OFR2 predicts that AgBC4N4 (silver tetracyanoborate) (P-43m, No. 215) has a volume of 18.6 Å³/atom. LDA predicts that BaPtZnIn (R3m) (-0.75% uniaxial strain along [0001]) has a volume of 24.9 Å³/atom. r²SCAN gives AuInSb2 (P4mm) a volume of 24.3 Å³/atom. r²SCAN predicts that MgZn4STe4 (I-4, No. 82) has a volume of 27.4 Å³/atom. r²SCAN predicts that ordered Nb0.5Ta0.5Al (Cmmm, No. 65) has a volume of 16.6 Å³/atom. PBEsol predicts that ScCu3 (Fm-3m, No. 225) has a volume of 13.7 Å³/atom. rVV10 predicts that Ti3S4Te2 (P3m1) has a volume of 22.4 Å³/atom. PET-MAD-S 1.6 (machine-learned potential) gives Ca3NAs (P63/mmc) a volume of 22.1 Å³/atom. Measurements on Ca3NAs (Pnma) find a volume of 21.45 Å³/atom (diffraction). TM predicts that HfNbV2C4 (Cmmm) has a volume of 10.4 Å³/atom. r²SCAN gives YPd2Al3 (P6/mmm, No. 191) ((10-10)-plane biaxial strain: +1.5%) a volume of 17.8 Å³/atom. HSE06 gives Ga5Al3Sb4As4 (Amm2, No. 38) a volume of 25.9 Å³/atom. PBEsol gives ordered Ge0.75Si0.25 (P3m1, No. 156) ((0001)-plane biaxial strain: +2%) a volume of 22.7 Å³/atom.